DFT results

| formula | symmetry | case | theory | remark | result | expt. |
|---|---|---|---|---|---|---|
| SnGeSi4 | P3m1, #156 | - | r2SCAN meta-GGA | - | lattice constant a 4.000 Å; lattice constant c 19.71 Å | - |
| Cu2ZnSnS4 | P-42c, #112 | Al at the Sn position (AlSn), 1-in-4 replacement | r2SCAN meta-GGA | - | lattice constant a 5.373 Å; lattice constant c 10.79 Å; mean distance from the doped site to its 4 nearest neighbours 2.277 Å; change in volume per atom -1.811 % | - |
| Pb2SO4F2 | C2/c, #15 | - | HSE06 hybrid DFT | - | lattice constant a 14.40 Å; lattice constant b 4.465 Å; lattice constant c 8.697 Å | a = 14.242 Å (single crystal, single-crystal X-ray diffraction, on the paper's own axes) |
| CsCl-type FeAl | - | Ga at the Fe position (GaFe), 1-in-16 replacement | r2SCAN meta-GGA | doubtful | lattice constant a 2.927 Å; mean distance from the doped site to its 8 nearest neighbours 2.641 Å; change in volume per atom 8.276 % | - |
| Ni8Si | I4/mmm | Fe substituting for Ni (next to 11 Ni and 1 Si), 1 in 24 | DFT (PBEsol) | - | lattice constant a 7.338 Å; lattice constant c 3.471 Å; mean distance from the doped site to its 12 nearest neighbours 2.450 Å; change in volume per atom 0.393 % | - |
| SrLa2SnO6 | P21/c, #14 | Al at the Sn position (AlSn), 1-in-4 replacement | r2SCAN meta-GGA | - | lattice constant a 9.170 Å; lattice constant b 5.616 Å; lattice constant c 5.969 Å; mean distance from the doped site to its 6 nearest neighbours 2.017 Å; change in volume per atom -1.933 % | - |
| ordered Ga0.75Al0.25Sb | Pm, #6 | - | r2SCAN meta-GGA | - | lattice constant a 7.143 Å; lattice constant b 4.329 Å; lattice constant c 7.498 Å | - |
| Y2AuIn8 | Cmmm | La substituting for Y, 1 in 6 | DFT (PBEsol) | - | lattice constant a 6.635 Å; lattice constant b 6.642 Å; lattice constant c 11.99 Å; mean distance from the doped site to its 13 nearest neighbours 3.328 Å; change in volume per atom 1.055 % | - |
| YPt2Pd | P4/mmm, #123 | - | r2SCAN meta-GGA | - | lattice constant a 4.064 Å; lattice constant c 4.161 Å | - |
| 6H-ZnS | P63mc | Hg substituting for Zn (site 1 of 3), 1 in 24 | r2SCAN meta-GGA | - | lattice constant a 3.824 Å; lattice constant c 18.77 Å; mean distance from the doped site to its 4 nearest neighbours 2.508 Å; change in volume per atom 1.210 % | - |
| ZrCoNiZn | F-43m, #216 | - | r2SCAN meta-GGA | - | lattice constant a 6.018 Å; density 8.359 g/cm³; mean distance to the nearest neighbour 2.606 Å; shortest distance between two atoms 2.606 Å | - |
| In3Ga2AlSb6 | Pm, #6 | As at the Sb position (AsSb) (next to 1 Ga and 3 In), 1-in-12 replacement | r2SCAN meta-GGA | - | lattice constant a 7.744 Å; lattice constant b 4.461 Å; lattice constant c 10.92 Å; mean distance from the doped site to its 4 nearest neighbours 2.634 Å; change in volume per atom -1.692 % | - |
| A15 Nb3Pt | - | W at the Pt position (WPt), 1-in-8 replacement | r2SCAN meta-GGA | - | lattice constant a 5.178 Å; mean distance from the doped site to its 12 nearest neighbours 2.878 Å; change in volume per atom 0.385 % | - |
| RbTlZn2Sb2 | P-3m1, #164 | - | r2SCAN meta-GGA | - | lattice constant a 4.529 Å; lattice constant c 10.67 Å; density 5.818 g/cm³; mean distance to the nearest neighbour 2.979 Å; shortest distance between two atoms 2.616 Å | - |
| Ba7Al10 | R-3m, #166 | Zn at the Al position (ZnAl) (site 2 of 3), 1-in-20 replacement | r2SCAN meta-GGA | - | lattice constant a 6.052 Å; lattice constant c 49.35 Å; mean distance from the doped site to its 3 nearest neighbours 2.663 Å; change in volume per atom -0.276 % | - |
| MnCo2Sn | Fm-3m | Ga substituting for Co, 12.5% Ga | DFT (PBEsol) | - | lattice constant a 5.970 Å; mean distance from the doped site to its 8 nearest neighbours 2.632 Å; change in volume per atom 3.570 % | - |
| IrInO4 | I41md | - | r2SCAN meta-GGA | - | lattice constant a 6.588 Å; lattice constant c 6.546 Å; density 8.675 g/cm³; mean distance to the nearest neighbour 1.967 Å; shortest distance between two atoms 1.932 Å | - |
| TaPd12Sn3 | P4/mmm, #123 | - | r2SCAN meta-GGA | - | lattice constant a 3.980 Å; lattice constant c 15.97 Å | - |
| BeZn2Se3 | P3m1 | - | HSE06 hybrid DFT | - | lattice constant a 6.758 Å; lattice constant b 3.902 Å; lattice constant c 9.605 Å; density 4.939 g/cm³; mean distance to the nearest neighbour 2.345 Å; mean distance from Se to its 4 nearest neighbours 2.395 Å | - |
| wurtzite-stannite Cu2CdSnS4 | - | Br at the S position (BrS) (site 1 of 3), 1-in-16 replacement | r2SCAN meta-GGA | - | lattice constant a 7.879 Å; lattice constant b 6.830 Å; lattice constant c 6.463 Å; mean distance from the doped site to its 4 nearest neighbours 2.759 Å; change in volume per atom 2.504 % | - |
| Nb14VPt | P4/mmm | - | r2SCAN meta-GGA | - | lattice constant a 6.534 Å; lattice constant c 6.536 Å | - |
| SrNiGe2 | R-3m, #166 | - | r2SCAN meta-GGA | - | lattice constant a 4.030 Å; lattice constant c 17.25 Å | - |
| ordered In0.25Al0.75P | R3m, #160 | Tl at the In position (TlIn), 1-in-4 replacement | r2SCAN meta-GGA | - | lattice constant a 3.951 Å; lattice constant c 38.80 Å; mean distance from the doped site to its 4 nearest neighbours 2.543 Å; change in volume per atom 0.359 % | - |
| chalcopyrite ZnGeP2 | - | Ag at the Ge position (AgGe), 1-in-8 replacement | r2SCAN meta-GGA | - | lattice constant a 5.439 Å; lattice constant c 10.80 Å; mean distance from the doped site to its 4 nearest neighbours 2.428 Å; change in volume per atom 0.475 % | - |